Calculated properties

C14 Laves phase TiFe2 (P63/mmc), -1.6% biaxial strain in the (0001) plane by DFT-LDA => density of states within about 0.4 eV of the Fermi level 1.268 states/eV per atom, spin polarisation near the Fermi level -2.98 %, largest spin moment on one atom 0.531 μB, energy relative to the unstrained cell 8.517 meV/atom, mean in-plane stress, positive in tension -7.362 GPa [expt.: TiFe2 (P63/mmc): ordered moment 1.4 μB (for Fe, the largest, on the 6h site, at 4 K)]
W2Re2S3Te5 (No. 6) by r2SCAN+rVV10 => density of states within about 0.4 eV of the Fermi level 0.366 states/eV per atom
BaMg14Ga intermetallic (No. 38) by DFT-LDA => density of states within about 0.4 eV of the Fermi level 0.479 states/eV per atom
zirconium niobium tin telluride (Zr2NbSnTe8) (No. 10) by WC => density of states within about 0.4 eV of the Fermi level 0.443 states/eV per atom
MoSi2C3 (No. 156) by GGA-PBE (remark: doubtful: the average over energy may be far from the value at the Fermi level itself, and can even change the other way) => density of states within about 0.4 eV of the Fermi level 0.367 states/eV per atom
antiperovskite Mn3GaC, ferromagnetic (111) planes stacked antiferromagnetically by GGA-PBEsol => density of states within about 0.4 eV of the Fermi level 0.873 states/eV per atom, largest spin moment on one atom 1.425 μB, energy relative to the ferromagnetic start 12.25 meV per Mn atom [expt.: Mn3GaC (cubic perovskite type, Pm-3m): ordered moment 1.8 μB (for Mn, 4.2 K, antiferromagnetic state, neutron diffraction)]
CoNiCuAl3 intermetallic (No. 6), (010) in-plane biaxial strain of -1.5% by GGA-PBEsol => density of states within about 0.4 eV of the Fermi level 0.419 states/eV per atom, spin polarisation near the Fermi level -6.31 %, largest spin moment on one atom 0.421 μB, energy relative to the unstrained cell 2.872 meV/atom, mean in-plane stress, positive in tension -2.578 GPa
Hf5ZrN6 (P2/m) by r2SCAN meta-GGA => density of states within about 0.4 eV of the Fermi level 0.278 states/eV per atom
MnFe2Pt9 (P4/mmm) by AM05 => density of states within about 0.4 eV of the Fermi level 0.966 states/eV per atom, spin polarisation near the Fermi level -20.98 %, largest spin moment on one atom 3.756 μB
hafnium niobium molybdenum nitride (Hf3Nb2Mo3N8) (No. 6), uniaxial strain ∥ [100]: +1.5% by GGA-PBEsol => density of states within about 0.4 eV of the Fermi level 0.391 states/eV per atom, energy relative to the unstrained cell 2.610 meV/atom, uniaxial stress, positive in tension 5.368 GPa
TaW2ReS8 (P2/m) by r2SCAN+D3(BJ) => density of states within about 0.4 eV of the Fermi level 0.487 states/eV per atom
PdSe (P42/m), -1.2% uniaxial strain along [110] by r2SCAN meta-GGA => density of states within about 0.4 eV of the Fermi level 0.147 states/eV per atom
scandium molybdenum aluminum carbide (Sc2Mo4Al3C3) (No. 63), (001) in-plane biaxial strain of -0.8% by DFT-LDA => density of states within about 0.4 eV of the Fermi level 0.558 states/eV per atom
Mo6SbS8 (No. 148) by rev-vdW-DF2 => density of states within about 0.4 eV of the Fermi level 0.398 states/eV per atom
V2H (divanadium hydride) (No. 141), (001) in-plane biaxial strain of -2% by GGA-PBEsol => density of states within about 0.4 eV of the Fermi level 0.682 states/eV per atom, mean in-plane stress, positive in tension -9.291 GPa
NbSn3S7Se (No. 156) by GGA-PBEsol => density of states within about 0.4 eV of the Fermi level 0.226 states/eV per atom
TaNb7C8 (P2/m), on the lattice of TaNb7N8 by GGA-PBEsol => density of states within about 0.4 eV of the Fermi level 0.334 states/eV per atom
LiZnC12 (P6/mmm) by GGA-PBE => density of states within about 0.4 eV of the Fermi level 0.133 states/eV per atom, elastic constant C11 593.1 GPa, elastic constant C12 96.39 GPa, elastic constant C13 -0.17 GPa, elastic constant C33 2.32 GPa, elastic constant C44 0.10 GPa
magnesium cobalt germanide (MgCo6Ge6) (No. 191), +3% biaxial strain in (0001), no Poisson relaxation by GGA-PBEsol => density of states within about 0.4 eV of the Fermi level 0.606 states/eV per atom, mean in-plane stress, positive in tension 10.38 GPa
GeGaSb3Te7 (No. 156) by GGA-PBEsol => density of states within about 0.4 eV of the Fermi level 0.265 states/eV per atom
CrSb (chromium monoantimonide) (No. 194), starting from the wurtzite structure by AM05 => density of states within about 0.4 eV of the Fermi level 0.535 states/eV per atom, spin polarisation near the Fermi level 72.32 %, largest spin moment on one atom 3.374 μB [expt.: CrSb (B8_1 (NiAs type), P63/mmc): ordered moment 2.7 μB (for Cr, given as 2S, below Neel point, neutron diffraction)]
tantalum niobium nitride (Ta3Nb4N7) (No. 139), (001) in-plane biaxial strain of -3% by GGA-PBE => density of states within about 0.4 eV of the Fermi level 0.446 states/eV per atom, energy relative to the unstrained cell 45.29 meV/atom, mean in-plane stress, positive in tension -21.58 GPa
tantalum molybdenum nitride (TaMo7N8) (No. 156) by GGA-PBEsol => density of states within about 0.4 eV of the Fermi level 0.444 states/eV per atom
CdCuAl4O8 (F-43m), +2% biaxial strain in the (001) plane, other dimensions held by GGA-PBE (remark: doubtful) => density of states within about 0.4 eV of the Fermi level 0.246 states/eV per atom, spin polarisation near the Fermi level -75.73 %